crystal & symmetry & system & theory & remark & highest Γ-point phonon frequency [cm-1] & experiment \\
\hline
Zr2InN & P63/mmc & +1.5% uniaxial strain along [0001] & PET-OMat-S (machine-learned potential) & without LO-TO splitting & 502 & - \\
Sc$_{6}$As$_{2}$PSe$_{3}$ & C2/m & +2.4% uniaxial strain along [100], other dimensions held & r2SCAN meta-GGA & without LO-TO splitting & 296 & - \\
NbNi$_{4}$ & I4/m & - & DFT (PBEsol) & without LO-TO splitting & 248 & - \\
IrGe$_{2}$ & P6/mmm & - & PET-OMat-S (machine-learned potential) & without LO-TO splitting & 196 & - \\
CsSbCl$_{6}$ & R$\bar{3}$ & +2.4% biaxial strain in the (0001) plane & r2SCAN meta-GGA & without LO-TO splitting & 321 & - \\
InSb & Cmcm & +3.6% biaxial strain in the (010) plane & r2SCAN meta-GGA & doubtful: the k-mesh, or the interpolation on it, may be too coarse; without LO-TO splitting & 153 & unstrained InSb (zincblende, F-43m): highest zone-centre phonon = 179.6 cm⁻¹ (300 K, polarized micro-Raman) \\
CaMgS$_{2}$ & P4/mmm & - & PBEsol+SOC & without LO-TO splitting & 322 & - \\
CuGa$_{3}$P$_{2}$Se$_{2}$ & P$\bar{4}$m2 & - & DFT (PBEsol) & without LO-TO splitting & 364 & - \\
MgMoSe4 & C2/c & -1.5% biaxial strain in the (010) plane & rVV10 & without LO-TO splitting & 307 & - \\
Cd2Mg2SeTe3 & Pmm2 & - & PET-OMat-S (machine-learned potential) & without LO-TO splitting & 262 & - \\
Ta4Pd & Fmmm & - & DFT (PBEsol) & without LO-TO splitting & 186 & - \\
Co$_{2}$FeSn & P4/mmm & - & r2SCAN meta-GGA & without LO-TO splitting & 280 & - \\
ZrTi$_{2}$MoGe$_{2}$ & P4mm & - & PET-OMat-S (machine-learned potential) & without LO-TO splitting & 344 & - \\
A15 V$_{3}$Ge & Pm$\bar{3}$n & -1.5% uniaxial strain along [001], other dimensions held & HSE12s & without LO-TO splitting & 337 & - \\
SrCaPb$_{2}$O$_{6}$ & Pmc2$_{1}$ & - & HSE06 hybrid DFT & without LO-TO splitting & 633 & - \\
Mg$_{2}$HgZn$_{2}$Se$_{5}$ & I$\bar{4}$m2 & at 1.5 GPa & r2SCAN meta-GGA & without LO-TO splitting & 344 & - \\